Calculated properties

| Formula | Space group | System | Method | Remark | Result | measured |
|---|---|---|---|---|---|---|
| HfZr2 intermetallic | I4/mmm, No. 139 | - | r2SCAN | - | basal-plane ρλ 6.595 10⁻¹⁶ Ω m²; (ρλ)_c 9.253 10⁻¹⁶ Ω m² | - |
| δ-AuSn | P63/mmc | +0.5% uniaxial strain along [11-20] | r2SCAN | doubtful: the k-mesh, or the interpolation on it, may be too coarse | V/N 23 A^3/atom | unstrained AuSn (P63/mmc): volume 22.35 Å³/atom (diffraction) |
| AlInPSb | Pmm2, No. 25 | under biaxial strain of -2% in the (001) plane | PBEsol | - | V/N 26 A^3/atom | - |
| silicon carbide (SiC) | Imm2, No. 44 | under an applied pressure of 8 GPa | r2SCAN | - | maximum first-shell C–neighbour separation r_max 1.607 Å; ΔV/V0 -3.795 % | - |
| HfTaNbC3 | Imm2 | -1.5% uniaxial strain along [100], other dimensions held | r2SCAN+D3(BJ) | - | theoretical Eg 0.0 eV | - |
| In4AlAs5 | R3m | - | MACE-MPA-0 (machine-learned potential) | without LO-TO splitting | highest Γ-point phonon frequency 328 cm-1 | - |
| NbRuMo2 | F-43m | - | PET-OMAD-S (machine-learned potential) | - | ΔEf 0.0 eV atom⁻¹ | - |
| ilmenite-type ZnSnO3 | R-3 | - | HISS | - | softest optical mode frequency at q = 0 (negative if unstable) 120.7 cm-1 | - |
| Ca3AgAl3Sn2 intermetallic | P-62m, No. 189 | - | TM | - | density of states within about 0.2 eV of the Fermi energy 0.280 states/eV per atom | - |
| zirconium germanate (ZrGeO4) | Cmmm, No. 65 | under biaxial strain of +0.8% in the (010) plane | AM05 | - | energy difference ΔE with respect to the unstrained lattice 2.621 meV atom⁻¹; mean in-plane stress σ∥ (positive = tensile) 4.920 GPa | - |
| strontium gallium niobium oxide Sr2GaNbO6 | I4/m, No. 87 | - | MACE-MPA-0+D3(BJ) (machine-learned potential) | - | softest optical mode frequency at q = 0 (negative if unstable) -30.29 cm-1 | - |
| barium magnesium bismuth oxide BaMg2Bi2O8 | R-3, No. 148 | - | PBEsol | - | softest optical mode frequency at q = 0 (negative if unstable) -39.80 cm-1 | - |
| ordered Mg0.2Cd0.8S | R3m, No. 160 | - | HSE06 | - | a-axis lattice constant 4.132 Å; unit-cell parameter c 50.57 Å; calculated density 4.226 g/cm^3; nearest-neighbor distance averaged over all atoms 2.517 Å; minimum first-shell coordination distance d_min of Cd 2.539 Å; maximum first-shell Cd–neighbour separation r_max 2.550 Å | - |
| ZnIn2ZrN4 | I-4 | - | HSE06 | without LO-TO splitting | highest Γ-point phonon frequency 700 cm-1 | - |
| sodium lithium silver carbide Na2LiAg3C6 | R32, No. 155 | +2.25% strain along [11-20], no Poisson relaxation | HSE06 | - | theoretical Eg 3.1 eV | - |
| chalcopyrite zinc tin antimonide | - | under biaxial strain of +1.5% in the (110) plane | r2SCAN+SOC | - | energy difference ΔE with respect to the unstrained lattice 4.177 meV atom⁻¹; mean in-plane stress σ∥ (positive = tensile) 1.407 GPa | - |